Simulation summary

GaAlLu$_{2}$B$_{8}$ [Amm2] by PET-OMAD-S (machine-learned potential) → volume per atom 9.7 Å^3/atom
Mg$_{2}$SeS [Cm] by DFT-LDA → volume per atom 24.1 Å^3/atom
wurtzite CdTe [P63mc] by GGA-PBEsol → volume per atom 33.9 Å^3/atom; vs lab value: CdTe (F-43m): volume = 34.01 Å³/atom (diffraction)
In$_{4}$As$_{3}$P [Cm] by GGA-PBE → volume per atom 28.6 Å^3/atom
rock-salt cesium bromide by PBE+D4 → volume per atom 48.6 Å^3/atom
rock-salt NaBr [Fm-3m] by PET-OMAD-S (machine-learned potential) → volume per atom 26.1 Å^3/atom; vs lab value: volume = 26.64 Å³/atom (diffraction)
TaV3O8 [C2/m] by GGA-PBE → volume per atom 10.6 Å^3/atom
HfWN2 [P-3m1] by GGA-PBEsol → volume per atom 10.7 Å^3/atom
gamma-TaNO by SevenNet-0 (machine-learned potential) → volume per atom 13.8 Å^3/atom; vs lab value: volume = 13.51 Å³/atom (diffraction)
NiIrCoRuSi$_{8}$ [Pmm2] by PET-OMat-S (machine-learned potential) → volume per atom 14.3 Å^3/atom
Sc2InN3 [I4/mmm] by r²SCAN → volume per atom 11.8 Å^3/atom
Sn$_{3}$SiGe$_{4}$ [P$\bar{4}$3m] by PET-MAD-S 1.6 (machine-learned potential) → volume per atom 26.9 Å^3/atom
ZrTaN2 [C2/m] by GGA-PBEsol → volume per atom 11.1 Å^3/atom
TiGeSi [Fdd2] by GGA-PBEsol → volume per atom 14.7 Å^3/atom
β-titanium by r²SCAN → volume per atom 17.2 Å^3/atom; vs lab value: volume = 17.68 Å³/atom (298 K, diffraction)
CdZnSnGeO6 [R3] by MACE-MPA-0 (machine-learned potential) → volume per atom 11.9 Å^3/atom
beta-NaFeO2-type magnesium silicon nitride by GGA-PBE → volume per atom 10.8 Å^3/atom
titanium(IV) chloride [P2/c] by PBE+D3(BJ) → volume per atom 24.8 Å^3/atom; vs lab value: TiCl4 (P21/c): volume = 29.62 Å³/atom (150 K, diffraction)
ZrHfSe$_{4}$ [I$\bar{4}$m2] by GGA-PBEsol → volume per atom 25.4 Å^3/atom
cubic perovskite potassium cadmium fluoride by r²SCAN → volume per atom 17.0 Å^3/atom; vs lab value: KCdF3 (Pnma): volume = 16.13 Å³/atom (diffraction)
In$_{4}$TeSe$_{2}$S [Pm] by PBE+D3(BJ) → volume per atom 30.3 Å^3/atom
AlB2-type chromium diboride by GGA-PBEsol → volume per atom 7.4 Å^3/atom; vs lab value: volume = 7.82 Å³/atom (diffraction)
SnPd$_{2}$Li [Fm$\bar{3}$m] by PET-OMat-S (machine-learned potential) → volume per atom 16.0 Å^3/atom; vs lab value: volume = 15.36 Å³/atom (diffraction)
Ni$_{3}$Mg$_{2}$CaH$_{9}$ [P$\bar{3}$m1] by GGA-PBEsol → volume per atom 7.6 Å^3/atom
Pd$_{2}$Co$_{5}$ [C2/m] by GGA-PBE → volume per atom 12.4 Å^3/atom
InGa2SbAs2 [P3m1] by SevenNet-0 (machine-learned potential) → volume per atom 27.8 Å^3/atom
ZrHfSiGeO$_{8}$ [I$\bar{4}$m2] by GGA-PBE → volume per atom 11.6 Å^3/atom
PbSnSi$_{2}$Ge$_{4}$ [Cm] by GGA-PBE → volume per atom 26.3 Å^3/atom
RuTiTaHfO$_{8}$ [P$\bar{1}$] by SevenNet-0 (machine-learned potential) → volume per atom 11.7 Å^3/atom
La$_{3}$Te$_{2}$S [I4/mmm] by GGA-PBE → volume per atom 31.7 Å^3/atom
Nb$_{2}$Ta$_{2}$Sr$_{4}$BaO$_{15}$ [P3m1] by SevenNet-l3i5+D3(BJ) (machine-learned potential) → volume per atom 13.8 Å^3/atom
Ga$_{3}$AlAs$_{4}$ [Pm$\bar{3}$m] by PET-OMat-S (machine-learned potential) → volume per atom 19.3 Å^3/atom